| Formula | Space group | Case | Method | Remark | Result | lab value |
|---|---|---|---|---|---|---|
| GeSiO4 | Cmmm | -1.5% uniaxial strain along [100] | PBE0@PBE | - | computed minimum vertical band gap 5.893 eV | - |
| GaAsS₂Se₂ | Pm, #6 | - | r²SCAN+rVV10 | doubtful: it includes the strain energy of another functional's geometry | ΔEf -0.2 eV/atom | - |
| AgLiCl₂ | Pmn2₁, #31 | - | DFT (PBEsol) | - | CBM effective mass 0.41 m₀ | - |
| TaScBa₂O₆ | P4/mmm, #123 | -3.6% biaxial strain parallel to (001) | DFT (PBEsol) | - | computed minimum vertical band gap 1.238 eV | unstrained TaScBa2O6 (Fm-3m): band gap 4.66 eV (powder, diffuse reflectance) |
| TiHfSn₂O₆ | P4/mmm, #123 | - | GLLB-SC | - | computed minimum vertical band gap 2.348 eV | - |
| TiVC2 | R-3m | +1% biaxial strain in the (11-20) plane | GFN1-xTB (tight binding) | - | strain energy per atom 2.465 meV per atom; average in-plane normal stress (+ tensile, − compressive) 4.151 GPa | - |
| VPtTe4 | P2/m | +2.4% biaxial strain in the (001) plane, other dimensions held | DFT (PBEsol) | - | mean nearest-neighbour (NN) spacing 2.701 angstrom; shortest V–neighbor distance in the first coordination shell 2.693 angstrom; maximum first-shell V–neighbour separation r_max 2.733 angstrom | - |
| Ti₂ZrHfO₈ | I4̄, #82 | - | DFT (PBE) | - | computed minimum vertical band gap 3.316 eV | - |
| NbPtNi2Si4 | Pm | - | PET-OMat-S (machine-learned potential) | - | Hill shear modulus 48.65 GPa; isotropic Young's modulus in the Voigt–Reuss–Hill (VRH) scheme 132.4 GPa; Voigt-Reuss-Hill Poisson ratio ν_VRH 0.360; longitudinal acoustic velocity (polycrystalline average) 5.466 km/s; vt (polycrystal) 2.553 km/s; Debye temperature from elastic constants 351.8 K | - |
| ordered Ga₀.₅Al₀.₅N | Pm, #6 | +2.4% biaxial strain parallel to (010) | DFT (PBEsol) | - | lattice constant a 7.634 angstrom; unit cell dimension b 3.105 angstrom; unit-cell parameter c 7.636 angstrom; density 4.587 g/cm3; mean nearest-neighbour (NN) spacing 1.927 angstrom; shortest Ga–neighbor distance in the first coordination shell 1.949 angstrom | - |
| InSbTe3 | R3m | +2% uniaxial strain along [11-20], other dimensions held | PBE+D3(BJ) | - | mean nearest-neighbour (NN) spacing 2.978 angstrom; shortest In–neighbor distance in the first coordination shell 2.913 angstrom; maximum first-shell In–neighbour separation r_max 3.153 angstrom | - |
| Bi₃Ni₄Sb | P6̄m2, #187 | - | DFT (PBEsol) | - | density of states N(E) averaged over approximately EF ± 0.4 eV 0.601 states/eV per atom | - |
| rocksalt ScS | - | - | WC | - | elastic constant C44 35.96 GPa; Voigt-Reuss-Hill Poisson ratio ν_VRH 0.270; longitudinal acoustic velocity (polycrystalline average) 7.135 km/s; vt (polycrystal) 4.003 km/s; Debye temperature from elastic constants 514.5 K | - |
| α-Ti | - | - | DFT-LDA | - | softest optical mode frequency at q = 0 (negative if unstable) 107.3 cm-1 | - |
| Zn₄SnO₅ | R3m, #160 | - | SevenNet-0 (machine-learned potential) | - | ΔEf -1.3 eV/atom | - |
| ordered In₀.₅Al₁.₅O₃ | R3, #146 | - | DFT (PBEsol) | - | lattice constant a 4.965 angstrom; unit-cell parameter c 13.32 angstrom; density 5.111 g/cm3; mean nearest-neighbour (NN) spacing 1.898 angstrom; shortest In–neighbor distance in the first coordination shell 2.066 angstrom; maximum first-shell In–neighbour separation r_max 2.282 angstrom | - |
| Cd₃Hf | I4/mmm, #139 | - | MACE-MPA-0 (machine-learned potential) | - | ΔEf 0.1 eV/atom | - |
| Mo₂NbTaS₈ | Imm2, #44 | - | PBE+D3(BJ) | - | maximum first-shell Ta–neighbour separation r_max 2.450 angstrom | - |
| GaAl3O6 | Cm | +2% uniaxial strain along [100] | DFT (PBE) | - | maximum first-shell O–neighbour separation r_max 2.082 angstrom; avg. transverse strain εT -0.546 % | - |
| MoReSe4 | P-6m2 | - | PBE+D3(BJ) | - | volume per atom 19 Å^3/atom | - |
| Al₄CdO₇ | C2/c, #15 | [100] axis strained by +2.4%, remaining dimensions unchanged | DFT (r2SCAN) | doubtful | hole effective mass mh* harmonically averaged over directions 1.593 m₀ | - |
| ordered Zr₀.₇₅Ti₀.₂₅O₂ | Amm2, #38 | -1% [100] uniaxial strain | DFT (PBE) | doubtful | CBM effective mass 2.48 m₀ | - |
| SiO2 | P3221 | at 9 GPa | DFT (PBE) | - | enthalpy difference with respect to the rutile structure 44.55 meV per atom | - |
| C | R3̄m, #166 | - | rev-vdW-DF2 | - | lattice constant a 2.465 angstrom; unit-cell parameter c 20.55 angstrom; density 2.213 g/cm3; mean nearest-neighbour (NN) spacing 1.423 angstrom | C (hexagonal diamond, P63/mmc): density 3.51 g/cm³ (theoretical density) |